Compound & Symmetry & Case & Method & Remark & Result & observed \\
\hline
zircon-type lanthanum orthovanadate & - & - & hybrid DFT (HSE06) & - & lattice thermal conductivity along the a axis at 300 K from the Boltzmann transport equation with HSE06 6.65 W m⁻¹ K⁻¹; HSE06-BTE κ_l ∥ b at 300 K 6.65 W m⁻¹ K⁻¹; κ_L along c at 300 K (HSE06, phonon BTE) 10.04 W m⁻¹ K⁻¹; HSE06 BTE mean free path Λ_50 at 50% thermal conductivity accumulation at 300 K 37.0 nm; orientation-averaged phonon thermal conductivity at 300 K excluding phonon-isotope scattering (BTE with the HSE06 hybrid functional) 7.79 W m⁻¹ K⁻¹; four-phonon scattering rate normalized to the total rate for heat-carrying phonons at 300 K (BTE at the HSE06 level) 7.5 % & - \\
cadmium monosulfide & P6_3mc & - & hybrid DFT (HSE06) & - & lattice thermal conductivity along the a axis at 300 K from the Boltzmann transport equation with HSE06 13.08 W m⁻¹ K⁻¹; HSE06-BTE κ_l ∥ b at 300 K 13.08 W m⁻¹ K⁻¹; κ_L along c at 300 K (HSE06, phonon BTE) 11.00 W m⁻¹ K⁻¹; HSE06 BTE mean free path Λ_50 at 50% thermal conductivity accumulation at 300 K 143.9 nm; orientation-averaged phonon thermal conductivity at 300 K excluding phonon-isotope scattering (BTE with the HSE06 hybrid functional) 12.92 W m⁻¹ K⁻¹; four-phonon scattering rate normalized to the total rate for heat-carrying phonons at 300 K (BTE at the HSE06 level) 27.1 % & CdS (greenockite, P63mc): thermal conductivity 14 W/(m K) (in the basal plane); CdS (phase not stated): thermal conductivity 0.2 W/(cm K) (along c, 300 K, lattice part) \\
CdZn3O4 & P-43m & - & phonons at Γ and the response to a field (r2SCAN+rVV10) & - & relative permittivity ε_r (static, AMSET input) 10.1; effective energy of the polar optical phonons 64 meV & - \\
zinc-blende CdTe & F-43m & - & strained cells' levels (r2SCAN, without spin-orbit coupling) & - & electron DP constant 5.3 eV & - \\
LaNi3Si2 & P6_3/mmc & - & DFT (r2SCAN) & - & shear modulus μ 44 GPa; Young modulus 120 GPa & - \\
phosphorus nitride imide & P2_12_12_1 & - & hybrid DFT (HSE06) & - & formation energy -0.43 eV per atom & - \\
Ca3UN4 & I4/mmm & (100) surface & DFT (r2SCAN) & - & specific surface energy 0.85 J/m² & - \\
antiperovskite La3InO & Pm-3m & - & anisotropic Eliashberg theory in r2SCAN & - & anisotropic Eliashberg T_c (r2SCAN) 0.0 K & superconducting temperature 10 K (perovskite) \\
YTa3O9 & P2_1/m & - & MS2 & - & formation energy -3.09 eV per atom & - \\
α-tin(II) tungstate & - & gap: own, wavelength: 589, thickness: 500 & r2SCAN with independent particles and r2SCANh's gap, where absorption reaches 1 per μm & by direct transitions alone, 0.12 eV above the indirect gap & optical absorption edge taken at α = 1 μm⁻¹ 2.30 eV & - \\
CdAlBiTe & R3m & - & HSE06+D3 & - & magnetization M 0.00 μ_B/atom & - \\
Sb2I2F11 & C2 & (010) surface & r2SCAN+rVV10 & - & specific surface energy 0.15 J/m² & - \\
Cu5V2O10 & P2_1/c & - & r2SCAN+U & - & highest magnetic moment on any atom 0.70 μB; magnetic polarization J 0.00 T; energy of the lowest non-ferromagnetic order relative to the ferromagnetic state -9 meV per magnetic atom & - \\
YIn(BO3)2 & R-3 & - & DFT (r2SCAN) & - & r2SCAN-BTE phonon thermal conductivity at 300 K, maximised over all directions 11.02 W m⁻¹ K⁻¹ & - \\
HgCd3Te4 & I-42m & - & r2SCAN+rVV10 & - & density 6.28 g/cm^3; energy above the lowest-energy combination of other phases 3 meV/atom; cohesive energy E_c 2.27 eV per atom & - \\
MoPt2 & Immm & - & r2SCAN+rVV10 & - & bulk modulus B_0 307 GPa & - \\
HgInAsSe & R3m & - & r2SCAN+rVV10 & - & V/N 28.5 Å³ per atom & - \\
Ba3Ir2O9 & R-3m & - & r2SCAN with the gap of HSE06, with independent particles & - & extinction coefficient k of the film at 248 nm 0.48; index of refraction of the film at 248 nm 1.56 & - \\
Ra2Mg(BO3)2 & R-3m & - & DFT (r2SCAN) & - & magnetization M 0.00 μ_B/atom & - \\
FeB-type HfB & Pnma & - & DFT (PBEsol) & - & theoretical bandgap 0.00 eV & HfB (cubic, Fm-3m): band gap 0 eV (a metal, no gap) \\
HfVO4 & C2/m & - & r2SCAN+U & - & density 6.25 g/cm^3; energy above the lowest-energy combination of other phases 48 meV/atom & - \\
PmMgIn2 & Fm-3m & - & r2SCAN+rVV10 & 4f levels left out & theoretical bandgap 0.00 eV & - \\
Ir3Pt & R-3m & - & vdW-DF3-opt2 & - & formation energy 0.02 eV per atom & - \\
MgHg3Se4 & I-42m & - & r2SCAN+rVV10 & - & formation energy -0.52 eV per atom & - \\
Ca3Al2Sb4 & Pnnm & (121) face & DFT (r2SCAN) & - & specific surface energy 0.57 J/m² & - \\
orthorhombic germanium(II) sulfide & Pnma & - & evGW0 from r2SCAN & - & lowest direct quasiparticle bandgap at the evGW₀ level 1.89 eV & smallest direct gap 1.59 eV (single crystal, 295 K, photoreflectance) \\
CaMg4Zn & Pmma & - & DFT (PBEsol) & - & density 2.38 g/cm^3; energy above the lowest-energy combination of other phases 12 meV/atom; electronic DOS g(E_F) 0.48 per eV per atom & - \\
BiScTeO6 & P-31c & - & Boltzmann equation in r2SCAN+rVV10 & - & proportion of κ_L due to wave-like phonon tunnelling at 300 K (Boltzmann equation, r2SCAN) 9.53 %; anisotropy factor κ_lat(max)/κ_lat(min) at T = 300 K from the BTE with the r2SCAN meta-GGA 1.11; smallest eigenvalue of the κ_L tensor at 300 K (r2SCAN-BTE) 3.93 W m⁻¹ K⁻¹; mean relative spectral width of the phonon modes at 300 K from Boltzmann transport theory at the r²SCAN level 1.71 %; average κ_L at 300 K (BTE, r2SCAN) 4.21 W m⁻¹ K⁻¹ & - \\
Cd4TeS3 & R3m & - & r2SCAN+rVV10 & - & density 5.14 g/cm^3; energy above the lowest-energy combination of other phases 39 meV/atom; cohesive energy E_c 2.81 eV per atom & - \\
Hg2ZnS3 & Cmc2_1 & - & DFT (r2SCAN) & - & formation energy -0.46 eV per atom & - \\
silver sesquioxide & Fdd2 & - & Boltzmann equation in the hybrid HSE06 & - & HSE06 BTE fraction of phonon thermal conductivity arising from intermode tunneling at 300 K 1.47 %; ratio of κ_L along the most conductive direction to that along the least conductive at 300 K (Boltzmann transport, HSE06) 2.58; HSE06-BTE phonon thermal conductivity at 300 K, minimised over all directions 16.50 W m⁻¹ K⁻¹; average phonon linewidth-to-frequency ratio at 300 K from the Boltzmann transport equation with HSE06 0.47 %; HSE06 lattice thermal conductivity κ_lat at 300 K, averaged over x, y and z 30.2 W m⁻¹ K⁻¹ & - \\
Ba3SiO & Pnma & - & r2SCAN, Reuss's bound at 300 K & - & r2SCAN Reuss-averaged bulk modulus at 300 K 38.6 GPa & - \\